Calculated properties

formula, space group, system, functional, result, expt.
hexagonal cesium nickel fluoride, -, compare: structure, RPBE, volume in RPBE 20.62 Å³ per atom; formation energy in RPBE -2.114 eV per atom; largest moment on an atom in RPBE 1.65 μB, volume 17.60 Å³/atom (diffraction)
Ba3MoO6, P21/c, compare: mixture, RPBE, volume in RPBE 17.74 Å³ per atom; formation energy in RPBE -2.391 eV per atom, -
SrCuSb, P63/mmc, compare: mixture, RPBE, volume in RPBE 27.62 Å³ per atom; formation energy in RPBE -0.702 eV per atom, -
CsCuF3, Pbcn, compare: structure, RPBE, volume in RPBE 22.87 Å³ per atom; formation energy in RPBE -2.001 eV per atom; largest moment on an atom in RPBE 0.69 μB, -
SrCuBi, P63/mmc, compare: mixture, RPBE, volume in RPBE 29.61 Å³ per atom; formation energy in RPBE -0.528 eV per atom, -
lithium ozonide, Imm2, compare: mixture, RPBE, volume in RPBE 11.42 Å³ per atom; formation energy in RPBE -0.510 eV per atom; largest moment on an atom in RPBE 0.26 μB, volume 9.78 Å³/atom (diffraction)
La2MgSb4, P-4m2, compare: elements, RPBE, volume in RPBE 31.97 Å³ per atom; formation energy in RPBE -0.821 eV per atom, -
SrInGaO4, Pnma, compare: mixture, RPBE, volume in RPBE 15.99 Å³ per atom; formation energy in RPBE -1.951 eV per atom, -
AuTeBr8, P-1, compare: elements, RPBE, volume in RPBE 55.95 Å³ per atom; formation energy in RPBE -0.294 eV per atom, volume 33.77 Å³/atom (diffraction)
U2ONS2, P-4m2, compare: mixture, RPBE, volume in RPBE 16.34 Å³ per atom; formation energy in RPBE -1.776 eV per atom; largest moment on an atom in RPBE 1.33 μB, -
BeB2C2, Pmmn, compare: elements, RPBE, volume in RPBE 7.99 Å³ per atom; formation energy in RPBE -0.083 eV per atom, -
iron borate, Pnma, compare: structure, RPBE, volume in RPBE 9.79 Å³ per atom; formation energy in RPBE -1.629 eV per atom; largest moment on an atom in RPBE 3.75 μB, FeBO3 (R-3c): volume 8.95 Å³/atom (diffraction)